[PBEsol] full-Heusler TaFe2Al: lowest zone-center optical phonon frequency (negative if imaginary) = 215.5 cm^-1, mean phonon thermal conductivity κph at a temperature of 300 K = 30.43 W/(m K), mean phonon thermal conductivity κph at room temperature, excluding phonon-isotope scattering = 30.75 W/(m K)
[PET-OMat-S (machine-learned potential)] SnSi4C in Imm2, #44 (remark: without LO-TO splitting): highest Γ-point phonon frequency = 545 cm^-1
[r²SCAN] Sr3Al2MoO9 in P-3m1: lattice constant a = 5.422 Å, cell length c = 6.670 Å, crystal density = 5.443 g/cc, mean nearest-neighbour (NN) spacing = 2.042 Å, average distance d_avg from Sr to the 12 nearest atoms = 2.716 Å
[HSE06] Sc2MoAl5 in I4mm, #107: density of states N(E) averaged over approximately EF ± 0.2 eV = 0.341 states/eV per atom
[HSE12+SOC] MoRh2Zn in P4/mmm: cell volume per atom = 13.8 Å^3/atom
[PET-OMAD-S (machine-learned potential)] Ru2CuAl in Pmmm (remark: without LO-TO splitting): highest Γ-point phonon frequency = 329 cm^-1
[r²SCAN] Be2PbSiP4 in I-4, #82: lowest zone-center optical phonon frequency (negative if imaginary) = 114.2 cm^-1, mean phonon thermal conductivity κph at a temperature of 300 K = 28.23 W/(m K), κL perpendicular to c at room temperature = 29.65 W/(m K), κL along the c axis at room temperature = 25.38 W/(m K), mean phonon thermal conductivity κph at room temperature, excluding phonon-isotope scattering = 28.50 W/(m K)
[r²SCAN] Ca2AuO2Br in R-3m: cell volume per atom = 19.8 Å^3/atom
[PET-OMat-S (machine-learned potential)] CaZrBi2 in R-3m, #166, +2.4% uniaxial strain along [1-100], other dimensions held: lowest zone-center optical phonon frequency (negative if imaginary) = 81.16 cm^-1
[r²SCAN] HfPt2 in Fmmm, #69: calculated Eg = 0.00 eV
[r²SCAN] A15 Nb3Ge, -1.5% uniaxial strain along [110] (remark: doubtful: the cells may differ in a second way, such as a distortion that only some of them made, so their differences needn't come from the stated change): min. Ge–1NN distance = 2.870 Å
[HSE06] VTaCB in P-6m2: calculated Eg = 0.00 eV
[HSE06] CaFeOS in P21, #4: cell volume per atom = 17.9 Å^3/atom; vs experiment: CaFeOS (P63mc): volume = 17.29 Å³/atom (293 K, diffraction)
[HISS] NiRhCu8 in P2/m, #10: density of states N(E) averaged over approximately EF ± 0.4 eV = 0.276 states/eV per atom
[optB88-vdW+U+SOC] MnTe in Cmc21, #36, -1.2% biaxial strain in the (100) plane: magnetic moment = 0.00 Bohr magnetons per atom
[r²SCAN] Nb2Ru6B in Fm-3m: lattice constant a = 7.902 Å, crystal density = 10.81 g/cc, mean nearest-neighbour (NN) spacing = 2.220 Å